Calculated properties

When ordered PtGe0.25Si0.75 [Pm] (uniaxial [010] strain of -1%) is calculated with PBEsol, the distance from germanium to the furthest atom in its first coordination sphere is 2.900 Å and the ⟨ε⊥⟩ is 0.392 %.
We ran PBEsol on Hf2MoRu3Si3 [Amm2] and found that its formation energy per atom is -0.8 eV/atom.
We ran Stillinger-Weber (force field) on Cd3SSeTe [Imm2] (+2% biaxial strain in the (001) plane, other dimensions held) and found that its strain-induced change in total energy is 7.829 meV atom⁻¹ and its ⟨σ∥⟩ (tension positive) is 2.126 GPa.
When InGaAsSb [Pmm2] is calculated with PBEsol, the length of lattice vector a is 4.287 Å, the cell parameter along the b axis is 4.326 Å, the c-axis lattice parameter is 6.124 Å, the mass per unit volume is 5.574 g cm⁻³, the mean NN distance is 2.582 Å and the distance from arsenic to the closest atom in its first coordination shell is 2.523 Å.
When BaSrTi2O6 (alloy, Pm-3m) is measured, the smallest direct gap is 3.96 eV (film, optical transmittance). When BaSrTi2O6 [Cm] is calculated with PBE, the theoretical minimum direct energy gap is 2.403 eV.
We ran GFN1-xTB (tight binding) on NbWS4 [Cm] (biaxially strained by +1.2% in the (100) plane) and found that its DOS near EF (about ±0.2 eV) is 0.772 states/eV per atom and its ⟨σ∥⟩ (tension positive) is 2.091 GPa.
When rutile IrO2 (uniaxial [001] strain of -1.5%) is calculated with PBEsol, the ⟨ε⊥⟩ is 0.552 %.
When Sc5In2N7 [C2/m] (+0.8% biaxial strain in the (010) plane) is calculated with SevenNet-0 (machine-learned potential), the cell volume per atom is 12 A^3/atom.